Simulation summary

## gallium aluminum oxide GaAlO3 (R-3)
PBEsol results
calculated maximum gap around the Fermi energy: 3.728 eV
calculated occupied-unoccupied gap: 3.728 eV
observed: GaAlO3 (alloy, R-3c): band gap = 6.45 eV (film, XPS energy-loss onset)

## potassium sodium telluride KNaTe (Pnma), (001)-oriented surface, t_film = 14.1 Å
PBEsol results
remark: doubtful: it includes the strain energy of another functional's geometry
surface energy γ: 0.3 J m⁻²

## MgCdTe2 (P3m1), (11-20) surface, 4.6 Å film
PBEsol results
avg. NN distance rNN: 2.729 Å
extent of the slab's atomic coordinates along the surface normal: 2.783 Å
shortest nearest-neighbor distance: 2.726 Å

## PtSeTe (P3m1), 2D sheet, number of layers: 2
PBEsol results
electronic DOS in a window of about ±0.2 eV centered on the Fermi energy: 0.227 states/eV per atom

## (100)-oriented HfTiGe2Si2 surface (C2), t_film = 6.6 Å
PBE results
avg. NN distance rNN: 2.603 Å
extent of the slab's atomic coordinates along the surface normal: 4.751 Å
shortest nearest-neighbor distance: 2.528 Å

## intermetallic V3Co (Pm-3n), neutral antisite vanadium on the cobalt sublattice, calculated in a cell of 32 atoms
LDA results
electronic DOS in a window of about ±0.4 eV centered on the Fermi energy: 0.987 states/eV per atom

## boron carbide (B13C2)
LDA results
electronic DOS in a window of about ±0.4 eV centered on the Fermi energy: 0.206 states/eV per atom

## (0001)-oriented corundum-type indium oxide surface, t_film = 4.9 Å
rVV10 results
ionization energy: 5.7 eV
observed: In2O3 (Ia-3): ionisation energy = 8.15 eV

## HfO2 (hafnium oxide), (001)-cut slab, ≈8 Å thick, Hf → Zr substitution at the outermost Hf sites
PBE results
calculated lowest direct bandgap: 2.973 eV

## 2H-WSSe (P63mc), sheet, 4 layers
PBE results
remark: doubtful
electron affinity (EA): 5.6 eV

## SnSiO4 (Cmmm), (010) surface, 16.1 Å film
rigid-ion Morse (force field) results
surface energy γ: 2.0 J m⁻²

## Au (gold), (311)-cut slab, around 12 Å in thickness
PBE results
lattice constant a: 2.938 Å
lattice constant b: 9.746 Å
avg. NN distance rNN: 2.864 Å
height difference Δz between the highest and lowest atoms: 10.97 Å

## TaNbC2 (R-3m), neutral Nb-on-Ta antisite, 28-atom cell, from the pure elements
PBEsol results
remark: doubtful: it includes the strain energy of another functional's geometry
defect formation energy: 0.1 eV

## WMoSSe3 (Cm), 2D sheet, number of layers: 2
PBE+D3(BJ) results
remark: doubtful
ionization energy: 5.3 eV

## Au2O3 (gold(III) oxide) (Fdd2), chlorine substituting for oxygen (Cl(O)) (2-fold site), site fraction 1/18
PBEsol results
calculated maximum gap around the Fermi energy: 0.580 eV
calculated occupied-unoccupied gap: 0.000 eV

## GeSiO4 (Cmmm), antimony substituting for silicon (Sb(Si)), x_Sb = 25%
optB88-vdW results
calculated maximum gap around the Fermi energy: 1.228 eV
calculated occupied-unoccupied gap: 0.000 eV